Computed values

* Heusler LuCu2In (Fm-3m), +2.25% shear strain between [110] and [001]: DFT-LDA density of states within about 0.2 eV of the Fermi energy 0.333 states/eV per atom, mean Fermi speed 7.134 10⁵ m/s
* CsSrF3 (Pm-3m), on the lattice of CsHgF3: HSE06@PBE theoretical bandgap 8.7 eV
* zirconium titanium nitride Zr₄Ti₃N₇ (C2/m, #12), under biaxial strain of +1% in the (001) plane: DFT (PBEsol) longest center-to-vertex distance in the Ti coordination polyhedron 2.247 Å, out-of-plane strain normal to (001) -0.697 %
* tin zinc selenide Sn₄ZnSe₅ (I4/mmm, #139), at 6 GPa: DFT (PBE) (remark: doubtful) density of states within about 0.2 eV of the Fermi energy 0.138 states/eV per atom
* scandium indium oxide ScIn₃O₆ (R3, #146): MACE-MPA-0 (machine-learned potential) (remark: without LO-TO splitting) top zone-centre optical mode 584 cm⁻¹
* iron nickel boride Fe₃NiB₂ (Fmm2, #42), under biaxial strain of +1% in the (001) plane: DFT-LDA longest center-to-vertex distance in the Fe coordination polyhedron 2.637 Å, out-of-plane strain normal to (001) -1.006 %
* TiPbCSn (P3m1, #156), at 2 GPa: DFT-LDA density of states within about 0.2 eV of the Fermi energy 0.737 states/eV per atom, spin polarisation near the Fermi level 10.35 %, largest atomic spin magnetic moment 0.649 μB
* Mg-Y-Ni-Au compound MgY₂NiAu (Cmmm, #65): revPBE formation energy per atom -0.6 eV per atom
* potassium hexabromoselenate (K₂SeBr₆) (Fm3̄m, #225): r2SCAN meta-GGA mean atomic volume 32 Å³ per atom; vs experiment: volume = 30.91 Å³/atom (diffraction)
* hafnium titanium niobium nitride HfTiNbN₃ (P3m1, #156), under biaxial strain of -1.6% in the (0001) plane: DFT (PBE) out-of-plane strain normal to (0001) 1.582 %
* MoRuSi (F-43m), on the lattice of MoCoSi: DFT-LDA density of states within about 0.2 eV of the Fermi energy 0.159 states/eV per atom, mean Fermi speed 4.703 10⁵ m/s
* BiSbSe₃, ultrathin sheet: DFT (PBEsol) cell parameter a 4.049 Å, nearest-neighbor distance averaged over all atoms 2.844 Å, vertical distance between the top and bottom atoms 6.917 Å, minimum distance from Se to its nearest neighbors 2.788 Å, longest center-to-vertex distance in the Se coordination polyhedron 3.047 Å
* TiSi₄C₅ (I4̄m2, #119): PET-MAD-S 1.6 (machine-learned potential) wavenumber of the lowest-lying optical phonon at the Brillouin zone centre (negative if imaginary) 170.0 cm⁻¹
* defect chalcopyrite CdAl2S4 (I-4), at 2 GPa: DFT (PBEsol) (remark: without LO-TO splitting) top zone-centre optical mode 464 cm⁻¹; vs experiment: CdAl2S4 (I-4) at ambient pressure: highest zone-centre phonon = 449 cm⁻¹ (single crystal, Raman scattering)
* barium lead titanium oxide Ba₄PbTi₅O₁₅ (P4/mmm, #123), under biaxial strain of +0.75% in the (001) plane: DFT (PBE) out-of-plane strain normal to (001) -0.546 %
* hexagonal WO3 (P6/mmm), at 20 GPa: DFT (PBE) relative change in volume ΔV/V0 -9.332 %
* Ge7Si3 (R3m), +3% uniaxial strain along [0001]: Tersoff (force field) mean atomic volume 22 Å³ per atom
* manganese bismuth telluride MnBi₂Te₄, ultrathin sheet: SCAN theoretical bandgap 0.8 eV
* BaSrFeBiO₆ (F4̄3m, #216), at 8 GPa: HSE06 hybrid DFT (remark: not the ground state) largest atomic spin magnetic moment 3.101 μB
* RuSi2 (P6/mmm): SCAN (remark: doubtful) mean Fermi speed 5.339 10⁵ m/s
* sulvanite copper niobium sulfide (P4̄3m, #215): DFT (PBE) me* 1.26 m_0
* 24R-silicon carbide (R3m, #160): DFT (PBEsol) me* 0.45 m_0; vs experiment: SiC (phase not stated): electron mass = 0.6 m_e (mean value)
* cobalt nickel silicide CoNi₃Si₈ (Pm3̄m, #221): revPBE theoretical bandgap 0.0 eV
* LiAlPI (P6₃mc, #186): PET-MAD-S 1.6 (machine-learned potential) (remark: without LO-TO splitting) top zone-centre optical mode 595 cm⁻¹
* scandium indium aluminum nitride Sc₂In₃AlN₆ (Pm, #6), +2% [100] uniaxial strain: DFT (PBEsol) total energy per atom referenced to zero strain 3.817 meV/atom, axial stress under uniaxial loading (tensile positive) 5.359 GPa
* ordered Cd₀.₅Zn₀.₅Te (P4̄m2, #115): PET-OMat-S (machine-learned potential) wavenumber of the lowest-lying optical phonon at the Brillouin zone centre (negative if imaginary) 43.55 cm⁻¹
* Rb2CsScF6 (I4/m): HSE06 hybrid DFT theoretical minimum direct band gap 8.284 eV
* TaNb7C8 (Fmm2): MACE-MPA-0 (machine-learned potential) mean atomic volume 12 Å³ per atom
* yttrium aluminum nitride YAl₂N₃ (Cm, #8): DFT (PBE) average of the 4 shortest interatomic distances from the Y site 2.221 Å
* Sn2Ge3Se3Te2 (R3m), +1.2% uniaxial strain along [010]: DFT (PBEsol) mean atomic volume 25 Å³ per atom
* fluorite-type nickel disilicide: r2SCAN meta-GGA mean atomic volume 13 Å³ per atom; vs experiment: volume = 13.17 Å³/atom (diffraction)
* LAO (LaAlO₃) (P3m1, #156): WC theoretical minimum direct band gap 2.538 eV; vs experiment: LaAlO3 (R-3c): band gap = 5.6 eV (single crystal, optical measurement)